Calculated properties

Crystal  Space group  Case  observed  Functional  Remark  Result
Ru₂SnSeS₂  Pc  (010) slab, 18.1 Å slab  -  DFT-PBEsol  -  γ_surf 1.13 J/m2
CoNi₃Si₈  Cmmm  Vac_Ni[0] (site 2 of 2), 24-atom simulation cell, with respect to the elemental phases  -  PET-OMat-S (machine-learned potential)  -  formation enthalpy 2.64 eV
zinc blende GaP  -  (110) slab, 9.6 Å slab  surface energy = 1.5 J/m² (single crystal, (110) face, indentation bend fracture)  DFT (LDA)  doubtful: it includes the strain energy of another functional's geometry  γ_surf 1.01 J/m2
CdZnSn₂O₆  R3  Vac_Cd[0], 40-atom host supercell  -  DFT-PBE  -  mean outward NN displacement Δr around the defect 0.062 Å; largest displacement magnitude among host-lattice atoms 0.212 Å
Hf₂CSn MAX phase  -  N_C, 1 in every 8 substituted  -  DFT (r2SCAN)  -  cell length a 3.309 Å; c lattice constant 14.46 Å; average bond length at the dopant site (6 nearest neighbors) 2.270 Å; per-atom volume change ΔV/V_0 -0.758 %
CaGaAl₂As  P3m1  (112̄0) slab, 4.2 Å slab  -  DFT-PBE  -  mean distance to the closest neighbouring atom 2.638 Å; vertical distance between the film's topmost and bottommost nuclei 3.028 Å; shortest interatomic distance 2.511 Å
Co3Ni2Si10  C2/m  (001) surface, 8.0 Å film  -  DFT (LDA)  -  workfunction 5.29 eV
MgCd₃O₄  Amm2  (010) slab, 8.6 Å slab  -  DFT-PBEsol  -  electron affinity χ 4.62 eV
CdSO₄  Cmcm  -  CdSO4 (Pmn21): volume = 12.12 Å³/atom (diffraction)  DFT-PBEsol  -  cell volume per atom 12.2 Å³/atom
half-Heusler TaRuSb  -  Sb_Ta[0], 24-atom host supercell  -  DFT-PBE  -  theoretical maximum gap around the Fermi energy 0.312 eV; theoretical E_LUMO − E_HOMO 0.312 eV
TiNiSi₄  R3̄m  (112̄0) slab, 3.6 Å slab  -  DFT-PBE  -  density of states N(E) averaged over approximately E_F ± 0.2 eV 0.491 states/eV per atom
CdCl2-type NiI₂  -  -  ordered moment = 1.6 μB (for Ni, 4.2 K, neutron diffraction)  DFT (LDA)  not the ground state  largest on-site spin moment 1.152 μ_B
La4N2Se3  Pnnm  (100) surface, 14.4 Å film  -  HSEsol  -  theoretical electronic band gap 1.15 eV
MoSeTe  P3̄m1  freestanding sheet, 1L nanosheet  -  PET-OMat-S+D3(BJ) (machine-learned potential)  -  cleaving energy 0.57 J/m2
Ta₂Mo₂CN  I4̄m2  (100) slab, 4.3 Å slab  -  DFT-PBEsol  -  density of states N(E) averaged over approximately E_F ± 0.2 eV 0.728 states/eV per atom
AuAlC₂N₄  C2/m  Alᵢ[0], 24-atom simulation cell, with respect to the elemental phases  -  DFT-PBE  -  formation enthalpy 1.88 eV
SrLaGaO₄  I4mm  Si_Ga, 1 in every 5 substituted  -  DFT-PBEsol  -  theoretical maximum gap around the Fermi energy 3.173 eV; theoretical E_LUMO − E_HOMO 0.000 eV
Si-III  -  Hᵢ[0], 32-atom simulation cell, with respect to the elemental phases  -  DFT-PBE  -  formation enthalpy 0.67 eV
Au₃Cd₂  C2/m  (001) slab, 4.7 Å slab  -  PW91  doubtful: the k-mesh, or the interpolation on it, may be too coarse  density of states N(E) averaged over approximately E_F ± 0.2 eV 0.285 states/eV per atom
rock-salt CsCl  Fm-3m  (001) surface, 10.4 Å film  -  HSE06@PBE  -  electron affinity χ 0.89 eV
PtNiGe₂  Pmn2₁  -  -  DFT-PBEsol  -  E_form -0.42 eV per atom
In4Te2SeS  Pm  -  -  RPBE  doubtful: it includes the strain energy of another functional's geometry  E_form -0.40 eV per atom
CsCl-type CsI  Pm3̄m  -  -  DFT-PBE  -  largest normal-mode wavenumber at the simulation cell's Brillouin-zone center 56.13 cm-1
NbAs2  I4/mmm  (110) surface, 12.0 Å film  -  DFT-PBEsol  -  mean distance to the closest neighbouring atom 2.653 Å; vertical distance between the film's topmost and bottommost nuclei 9.836 Å; shortest interatomic distance 2.567 Å
Ga₂Al₂SiO₈  Cm  Zn_Al (6-fold site), 1 in every 4 substituted  -  DFT-PBE  -  cell length a 12.41 Å; lattice parameter b 2.956 Å; c lattice constant 9.365 Å; average bond length at the dopant site (6 nearest neighbors) 2.087 Å; per-atom volume change ΔV/V_0 2.823 %
LaHg  P4/mmm  Zn_Hg, +3% biaxial strain in the (001) plane, 1/16 doping  -  DFT (LDA)  -  density of states N(E) averaged over approximately E_F ± 0.4 eV 1.061 states/eV per atom
face-centered cubic Al  -  (111) slab, 6.9 Å slab  Al (Fm-3m): mean surface energy = 0.98 J/m² (solid-vapor surface)  DFT (r2SCAN)  -  γ_surf 0.88 J/m2
Ti2CN  R-3m  (11-20) surface, 6.0 Å film  -  MACE-MPA-0 (machine-learned potential)  -  γ_surf 3.16 J/m2
Zr₂N₂ClBr  -  Ta_Zr (site 1 of 2) in a sheet, 1 in every 8 substituted  -  HSEsol  doubtful  workfunction 4.50 eV
β-InSe  -  freestanding sheet, thickness of 3 layers  -  PBE+D3(BJ)  -  mean distance to the closest neighbouring atom 2.655 Å; thickness between the outermost atoms 22.11 Å; mean interlayer distance 8.370 Å
Sr2TiSnO6  I4/m  (100) surface, 5.7 Å film  -  DFT-PBE  -  ionization potential 5.38 eV
alpha-Ga₂O₃  -  Vac_O[0], 40-atom cell, O-rich growth conditions  -  r2SCAN+rVV10  doubtful: it includes the strain energy of another functional's geometry  formation enthalpy 5.40 eV